Calculated properties

Crystal  Space group  Case  Functional  Remark  Volume [Å^3/atom]  observed
orthorhombic Ti6Nb3FeRu2  Cmmm, #65  uniaxial strain ε = -1.5% along [100]  DFT-PBEsol  -  15.2  -
trigonal NaLuTe2  P3m1, #156  P3m1 configuration, 25% heteroatomic pairs  DFT-r2SCAN  -  30.3  -
Ag  -  (111) in-plane biaxial strain of -1.5%  SCC-DFTB (tight binding)  -  19.0  unstrained Ag (Fm-3m): volume = 17.05 Å³/atom (293 K, diffraction)
trigonal Ir3Si2  P-3m1, #164  (0001) in-plane biaxial strain of -2%  MACE-MPA-0 (machine-learned potential)  -  14.2  -
trigonal ordered MgSn2Se2.5Te0.5  P3m1, #156  -  DFT-PBEsol  -  25.4  -
orthorhombic VWB4  Pmmm, #47  uniaxial strain ε = -2% along [100]  DFT-r2SCAN  -  8.2  -
PdCo3Ni4Ge4  P3m1  -  DFT-r2SCAN  doubtful: the cells may be in different spin or electronic states, so their differences needn't come from the stated change  12.1  -
rhombohedral CIN  R3m, #160  -  rVV10  -  24.8  -
Ni3CoInBi  P-6m2  -  DFT-PBEsol  -  14.0  -
Sb2B2P3As  P3m1  -  DFT-PBEsol  -  17.6  -
layered LiNiO2  R-3m  at 4 GPa  MACE-MPA-0 (machine-learned potential)  -  8.4  -
VWMo2Se8  Imm2  -  r2SCAN+D3(BJ)  -  20.3  -
hexagonal YbRu3B2  P6/mmm, #191  -  DFT-r2SCAN  -  12.9  volume = 12.89 Å³/atom (diffraction)
orthorhombic Ti3TeSe  Cmcm, #63  -  r2SCAN+D3(BJ)  -  20.3  -
Sn7C7Si2  P3m1  -  DFT-r2SCAN  -  17.2  -
orthorhombic CuPtNi2Al2  Amm2, #38  uniaxial strain ε = +1.6% along [001]  DFT-r2SCAN  -  12.5  -